Calculations on ordered In0.5Ga0.5As0.5P0.5 (space group R3m) with HSE06 yield a bulk modulus in HSE06 of 68 GPa, a shear modulus in HSE06 of 40 GPa and a Young's modulus in HSE06 of 99 GPa.

With r2SCAN+rVV10, we obtain for Sb2AsS2 (space group C2/m) an energy of formation of -0.23 eV per atom.

Calculations on GaAl2N3 (space group Cmc21) with r2SCAN+rVV10 yield a calculated band gap of 3.99 eV. As measured, GaAl2N3 (alloy, P63mc) has a band gap of 4.87 eV (film, optical transmittance and reflectance).

Calculations on Ge4Se9 (space group Pca21) with r2SCAN+D4 yield a density of 4.31 g/cm³ and an energy above competing phases of 4 meV/atom.

With r2SCANh, we obtain for UV2O6 (space group P-31m) a calculated band gap of 0.88 eV.

With HSE06, we obtain for In3AsSe6 (space group P-1) a calculated least direct gap of 1.90 eV and a calculated band gap with spin-orbit coupling of 1.41 eV.

Calculations on the (021) surface of ThGe2 (space group Cmcm) with r2SCAN yield a surface energy of 0.86 J/m².

Calculations on orthorhombic SiS2 with r2SCAN+rVV10 yield a shear modulus of 8 GPa and a Young's modulus of 21 GPa.

Calculations on Nb6IrGa (space group Pm-3) with revTPSS yield an energy of formation of -0.34 eV per atom.

Calculations on ScTi2N3 (space group P-3m1) with PBEsol yield a volume of 9.8 Å³ per atom.

With r2SCAN, we obtain for a neutral missing N atom in ordered Sc0.125Ga0.875N (space group Cm) (in the nitrogen-rich limit) a defect formation energy of 3.52 eV.

Calculations on ScTi (space group Pbcm) with r2SCAN+rVV10 yield a volume of 21.3 Å³ per atom.

Calculations on the (10-11) surface of Hf5Si3 (space group P63/mcm) with r2SCAN+rVV10 yield a work function of 3.71 eV.

Calculations on ordered Bi2Te2.5S0.5 (space group C2/m) with r2SCAN+rVV10 yield a volume of 33.5 Å³ per atom.

Calculations on the (010) surface of wolframite NiWO4 with the study of adsorption in HSE06 (starting from r2SCAN's structures) yield an adsorption energy of CO by HSE06 of -0.40 eV, an adsorption energy of H2O by HSE06 of -0.81 eV and an adsorption energy of CO less that of H2O by HSE06 of 0.40 eV.

With r2SCAN, we obtain for the (10-1) surface of Bi3TiNbO9 (space group P21) a surface energy of 0.77 J/m².